Computed values

HgBa2CuO4 in P4/mmm by r2SCAN => calculated band-gap energy 0.0 eV
monoclinic Ga₆Te₃Se₂S in Cm, point defect v_Ga⁰ (site 2 of 6), 36 atoms per supercell by HSE06+D3(BJ) => calculated largest spacing between adjacent energy levels near the Fermi level 1.010 eV, calculated electronic gap between occupied and empty levels 0.000 eV
orthorhombic Co₃Si in Pmmn, (100) surface plane, 4.0 Å thin film by HSEsol => calculated band-gap energy 0.0 eV; vs experiment: bulk Co3Si (phase not stated): band gap = 0 eV (metallic, no gap)
monoclinic Au₃Pd₇ in C2/m, (110) surface plane, 7.6 Å thin film by PBEsol => average DOS within approximately ±0.2 eV of the Fermi level 1.507 states/eV per atom
CrNbCN in R3m, (11-20) surface, 6.1 Å film by HSE06 (remark: doubtful: it includes the strain energy of another functional's geometry) => surface energy γ 3.7 J m-2
monoclinic BiSnAg₂Te₄ in P2/m, point defect W_Bi, 1-in-4 replacement by MACE-MPA-0 (machine-learned potential) => ΔE_sub 1.9 eV
trigonal Zr₃Se₂Te₄ in P-3m1, point defect Ta_Zr (next to 6 Te), 1-in-12 replacement by r2SCAN+D3(BJ) => average DOS within approximately ±0.4 eV of the Fermi level 0.302 states/eV per atom
Ta2Nb4As3P3 in Cm, Mo substituting for Nb (site 1 of 4), 1 in 12 by r2SCAN+SOC (remark: doubtful: it includes the strain energy of another functional's geometry) => ΔE_sub 1.0 eV
tetragonal In₅CuS₄Se₄ in P-42m, point defect v_In⁰ (next to 2 S and 2 Se), 28 atoms per supercell by HSE06 => calculated electronic gap between occupied and empty levels 0.000 eV, net spin magnetisation per cell 3 μB, largest on-site spin moment 0.415 μB
hexagonal PdBaP in P-6m2, (11-20) surface plane, 8.3 Å thin film by r2SCAN => E_vac − EF 3.0 eV
monoclinic ordered Rb₀.₅Na₀.₅PbSb₀.₇₅As₀.₂₅ in Cm by PBEsol => modulus of rigidity (Hill average) 10.75 GPa, aggregate Young's modulus Y (VRH) 27.61 GPa, frequency of the highest optical mode at Γ in the computed cell 163.3 cm⁻¹, enthalpy of mixing ΔH_mix from the P3m1 end members RbNaPb₂As₂ and RbNaPb₂Sb₂ 3.016 meV per atom, ν_VRH 0.284, polycrystalline longitudinal sound velocity 2.449 km s⁻¹
TiPd2 in I4/mmm, In substituting for Ti, 1 in 9 by r2SCAN => ΔE_sub 0.6 eV
FeCr2S4 in C2/m by PBEsol => E_f -0.7 eV atom⁻¹; vs experiment: FeCr2S4 (Fd-3m): formation enthalpy = -488 kJ/mol (at 298 K, by galvanic cell measurements)
Sc2MnRh3 in Cmmm by MACE-MPA-0 (machine-learned potential) => E_f -0.8 eV atom⁻¹
monoclinic WCs₂O₂F₄ in C2/m by HSE06 => calculated band-gap energy 4.2 eV
MgLaGa2Al in I-4m2, neutral Ga vacancy, 25-atom cell by r2SCAN => mean radial shift ⟨Δr⟩ of the defect's first neighbours (negative if inward) -0.129 angstrom, maximum host-atom displacement 0.365 angstrom